ZnSiBi2 [R3m] by DFT-PBE -> cell parameter a 4.510 Å, unit-cell parameter c 21.76 Å, mass density 6.647 g/cm^3, average nearest-neighbor distance 2.716 Å
2H-Te2W by DFT (r2SCAN) (remark: doubtful: it includes the strain energy of another functional's geometry) -> formation energy from the elements -0.10 eV atom⁻¹ [lab value: Te2W (Pmn21): formation enthalpy = -38 kJ/mol (single crystal, 298.15 K, fluorine combustion calorimetry)]
MnCo4Ni3 [P-4m2] by revTPSS -> net spin moment 1.50 μB per atom
Ag2CuSn [Pm, No. 6], under biaxial strain of +2.4% in the (001) plane, other dimensions fixed by DFT-PBEsol (remark: doubtful) -> E_strain 12.76 meV atom⁻¹
ordered Si0.5Ge0.125Sn0.375 [P2, No. 3], +2% [010] uniaxial strain by PET-MAD-S 1.6 (machine-learned potential) -> mean atomic volume 25.8 Å3/atom
ordered Hf0.5Ti0.5O2 [Pc, No. 7], -1.5% isotropic strain within the (010) plane by PET-OMat-S (machine-learned potential) -> E_strain 6.430 meV atom⁻¹, mean in-plane stress σ∥ (positive = tensile) -6.314 GPa
La3O8Re [Cmcm, No. 63] by MACE-MPA-0 (machine-learned potential) -> mean atomic volume 14.4 Å3/atom [lab value: La3O8Re (P21/m): volume = 13.90 Å³/atom (diffraction)]
Ga3Hf5 [P63/mcm, No. 193], -2.4% isotropic strain within the (0001) plane by DFT (r2SCAN) -> perpendicular strain ε⊥ along the (0001) normal 1.476 %
ScCd4 [I4/m] by DFT (LDA) -> mean atomic volume 19.6 Å3/atom
NaZn2 [P6/mmm] by DFT (LDA) (remark: doubtful) -> mean Fermi speed 8.881 10⁵ m/s
HfO8Ti2Zr [P2, No. 3], ε = +1.5% along [010], all other strain components zero by DFT (r2SCAN) -> average nearest-neighbor distance 1.920 Å, minimum distance from Zr to its nearest neighbors 2.051 Å, longest center-to-vertex distance in the Zr coordination polyhedron 2.173 Å
Al2LaO6Y [R32, No. 155], -1.2% [0001] uniaxial strain by vdW-DF-cx -> harmonic average of the effective mass of holes over crystal directions 0.979 mₑ